First-principles data

According to PET-MAD-S 1.6 (machine-learned potential), Ba2 Hf1 S4 [I4/mmm, No. 139] (-1.5% (100) biaxial strain) has a volume of 26.9 Å³ per atom.
Experiment gives Mg2Sn (Fm-3m) a volume of 25.73 Å³/atom (diffraction). According to PW91, antifluorite dimagnesium stannide [Fm-3m, No. 225] has a volume of 26.5 Å³ per atom.
At the revPBE level, Co2PtNi5 [P4/mmm] shows a density of states within about 0.2 eV of the Fermi level of 1.410 states/eV per atom, a spin polarisation near the Fermi level of -75.93 % and a largest spin moment on one atom of 1.811 μB.
At the PBE level, ordered In0.75Al0.25P [P-43m, No. 215] (+1.2% (001) biaxial strain) shows a mean electron mass of 0.08 electron masses.